DFT results

GW (G0W0 from PBEsol) gives ordered GaP₀.₇₅As₀.₂₅ [P4̄m2] a theoretical smallest direct gap of 1.971 eV.

PBE gives BPSe₄ [I4̄] a theoretical smallest direct gap of 1.526 eV.

WC gives perovskite potassium trifluorozincate a theoretical smallest direct gap of 5.478 eV.

PBE0 gives AlBP₂ [P4̄m2] (+1% uniaxial strain along [100]) a theoretical smallest direct gap of 2.168 eV.

As measured, BN (hexagonal (h-BN), P63/mmc) has a smallest direct gap of 6.45 eV (film, doped, 300 K, photocurrent excitation spectroscopy). r2SCAN predicts that BN [Fmm2] has a theoretical smallest direct gap of 5.171 eV.

GLLB-SC gives disilicon dinitride oxide [Cmc2₁] (at 1.5 GPa) a theoretical smallest direct gap of 8.151 eV.

GW (G0W0 from PBE) gives Sc2AlN3 [P-3m1] a theoretical smallest direct gap of 2.946 eV.

Experimentally, MgO (magnesia, Fm-3m) has a band gap of 7.8 eV. HSE06@PBE gives wurtzite MgO [P63mc] a theoretical smallest direct gap of 5.062 eV.

GW (G0W0 from PBE) gives α-lithium metaaluminate [R3̄m] (+3.38% shear strain between [0001] and [1-100]) a theoretical smallest direct gap of 9.260 eV.

Measurements on ZnCd2Se3 (alloy, P63mc) find a band gap of 1.99 eV (295 K, photoluminescence). MS2 gives ZnCd₂Se₃ [I4̄m2] a theoretical smallest direct gap of 1.077 eV.

When ZnS (P63mc) at ambient pressure is measured, the band gap is 3.87 eV. GW (G0W0 from PBE) predicts that wurtzite zinc(II) sulfide [P6₃mc] (at 7.5 GPa) has a theoretical smallest direct gap of 3.825 eV.

RPBE predicts that InGa₂P₃ [I4̄m2] has a theoretical smallest direct gap of 1.519 eV.

PBEsol gives antifluorite Na2S [Fm-3m] (at 2 GPa) a theoretical smallest direct gap of 2.631 eV.

PBE0@PBE gives PbSb2O6-type strontium metaantimonate a theoretical smallest direct gap of 5.673 eV.

PBEsol gives K2Te [Fm-3m] (+2% biaxial strain in the (001) plane, other dimensions held) a theoretical smallest direct gap of 2.120 eV.

HSE06 gives half-Heusler lithium zinc phosphide (at 4 GPa) a theoretical smallest direct gap of 2.924 eV.

PBE0 predicts that AlBPSb [P3m1] has a theoretical smallest direct gap of 2.697 eV.

HSE06 predicts that HfSiC₂ [R3m] has a theoretical smallest direct gap of 2.111 eV.

When unstrained SrTe (Fm-3m) is measured, the smallest direct gap is 3.6 eV (optical spectroscopy). GW (G0W0 from PBE) gives rock salt strontium monotelluride (+3.6% biaxial strain in the (111) plane) a theoretical smallest direct gap of 3.558 eV.

LDA gives MgNaAs [P4/nmm] (+2% biaxial strain in the (001) plane) a theoretical smallest direct gap of 1.015 eV.

GLLB-SC predicts that Zn₂BeS₃ [P3m1] (+2% biaxial strain in the (10-10) plane) has a theoretical smallest direct gap of 4.239 eV.

GW (G0W0 from PBE) predicts that antifluorite dipotassium selenide [Fm3̄m] (at 1 GPa) has a theoretical smallest direct gap of 4.111 eV.

Measurements on CdSe (zincblende, F-43m) at ambient pressure find a band gap of 1.7 eV (300 K). GW (G0W0 from PBE) gives sphalerite-type cadmium(II) selenide (at 1 GPa) a theoretical smallest direct gap of 1.328 eV.

LDA predicts that Zr2N2S [P-3m1] (+2% biaxial strain in the (0001) plane) has a theoretical smallest direct gap of 1.432 eV.

GW (G0W0 from PBE) predicts that RbO3Cl [R3m] has a theoretical smallest direct gap of 8.609 eV.

LDA (VWN) gives ordered Ga₀.₅Al₀.₅N [P4/mmm] (+1.5% uniaxial strain along [110]) a theoretical smallest direct gap of 1.906 eV.

As measured, AlAs (F-43m) at ambient pressure has a smallest direct gap of 3.1 eV. r2SCAN predicts that aluminium arsenide (at 0.5 GPa) has a theoretical smallest direct gap of 2.673 eV.

Measurements on unstrained GaAs (ZnS type, F-43m) find a band gap of 1.35 eV (298 K). HSE06@PBE predicts that zinc-blende GaAs [F-43m] (-2.4% uniaxial strain along [110]) has a theoretical smallest direct gap of 1.190 eV.

When unstrained SiC (cubic, F-43m) is measured, the smallest direct gap is 6.0 eV (300 K). PBEsol predicts that 2H-carborundum (+1% biaxial strain in the (10-10) plane) has a theoretical smallest direct gap of 3.820 eV.

As measured, unstrained CaO (NaCl structure, Fm-3m) has a smallest direct gap of 6.88 eV (2 K, at X). PBE0@PBE gives calcia (-1.6% uniaxial strain along [111]) a theoretical smallest direct gap of 6.733 eV.

PBEsol predicts that Ga2AlP2Sb [I-4m2] has a theoretical smallest direct gap of 0.469 eV.

optB88-vdW predicts that NaNCO [R3m] (-1% biaxial strain in the (0001) plane) has a theoretical smallest direct gap of 4.632 eV.